Computed values

When Pt₃Ni₃Ge₂Si (Pm) is calculated with PET-OMat-S (machine-learned potential) (remark: without LO-TO splitting), the highest-frequency Γ mode without LO–TO splitting is 407 1/cm.
When TiIn (P4/mmm) is calculated with DFT-PBEsol, the average volume per atom is 18 A^3/atom.
When KTl₂NiF₆ (C2/m) is calculated with PBE+U, the average volume per atom is 18 A^3/atom.
We ran DFT (LDA) on Rb₂TeCl₆ (Fm3̄m) and found that its calculated VBM–CBM gap is 2.2 eV. Experiment gives it an optical gap of 2.38 eV (300 K, diffuse reflectance).
We ran PBE+rVV10L on KCo₂SbAs (I4mm) (uniaxially strained by -2.25% along [001], zero transverse strain) and found that its average DOS within approximately ±0.2 eV of the Fermi level is 0.438 states/eV per atom.
When Hg2Zn3SeTe4 (Imm2) is calculated with DFT (LDA), the maximum distance from Zn to its first-shell neighbors is 2.612 Å.
When LiAu2 (P-3m1) (+3.6% biaxial strain in the (0001) plane, other dimensions held) is calculated with DFT-PBE, the calculated VBM–CBM gap is 0.0 eV.
We ran PET-OMat-S (machine-learned potential) on PdHg2Zn (Pmm2) (+3% biaxial strain in the (001) plane) and found that its average volume per atom is 19 A^3/atom.
We ran GLLB-SC on ordered Si₀.₅Ge₀.₅ (R3̄m) and found that its calculated Eg (direct) is 1.310 eV.
When NaHg₂ (Fd3̄m) (at 2.5 GPa) is calculated with DFT-PBEsol, the a is 8.271 Å, the density is 9.958 g/cc, the nearest-neighbor distance averaged over all atoms is 3.093 Å and the mean distance d_avg of the 6 nearest atoms from the Hg site is 2.924 Å. When NaHg2 (modified AlB2 type, P6/mmm) at ambient pressure is measured, the density is 9.96 g/cm³ (X-ray density from lattice parameters).
When CsCl-type NbRu is calculated with DFT-PBE, the average DOS within approximately ±0.2 eV of the Fermi level is 1.468 states/eV per atom and the average band velocity magnitude at EF is 3.349 10⁵ m/s.
When rock-salt AgF (Fm3̄m) (+0.5% biaxial strain parallel to (110)) is calculated with DFT-r2SCAN, the calculated VBM–CBM gap is 0.0 eV. When unstrained AgF (rocksalt, Fm-3m) is measured, the band gap is 2.8 eV (indirect).
We ran DFT (LDA) on Co₉PtNi₂ (P4/mmm) (remark: doubtful: it includes the strain energy of another functional's geometry) and found that its formation energy is 0.0 eV per atom.
We ran DFT-PBE on cubic Li₃Bi and found that its softest optical mode frequency at q = 0 (negative if unstable) is 156.1 1/cm.
When RuCo₂ (P3̄m1) is calculated with DFT-PBE (remark: not the ground state; doubtful: it includes the strain energy of another functional's geometry), the formation energy is 0.2 eV per atom.
When CoNiCu (P3m1) is calculated with MACE-MPA-0 (machine-learned potential), the softest optical mode frequency at q = 0 (negative if unstable) is 105.2 1/cm.
When Zr2NO (R-3m) is calculated with DFT-r2SCAN, the average DOS within approximately ±0.2 eV of the Fermi level is 0.368 states/eV per atom and the average band velocity magnitude at EF is 7.378 10⁵ m/s.
When Pd₄Ni₂Ge₃ (Amm2) is calculated with PET-OMat-S (machine-learned potential), the formation energy is -0.4 eV per atom.
We ran DFT (LDA) on CsAu (Pm-3m) (-1.5% uniaxial strain along [111]) and found that its hole conductivity effective mass (directional harmonic mean) is 0.094 m_0, its energy relative to the unstrained structure is 0.926 meV/atom and its applied uniaxial stress (σ > 0 for tension) is -0.593 GPa.
When ordered Ta₀.₂₅Nb₀.₇₅Bi (C2) is calculated with DFT-PBE (remark: doubtful: it includes the strain energy of another functional's geometry), the formation energy is 0.4 eV per atom.
We ran MACE-MPA-0 (machine-learned potential) on MgCo4O5 (I-4) and found that its stiffness matrix element C44 is 82.48 GPa.
We ran RPBE on ordered Ge₀.₇₅Si₀.₂₅ (P6₃mc) and found that its average volume per atom is 24 A^3/atom.
When Mg₂Zn₅O₇ (R3m) (at 8 GPa) is calculated with DFT (LDA), the average volume per atom is 11 A^3/atom.
We ran HSE06@PBE on PdSe2O5 (C2/c) (-2% biaxial strain in the (010) plane) and found that its calculated Eg (direct) is 2.430 eV.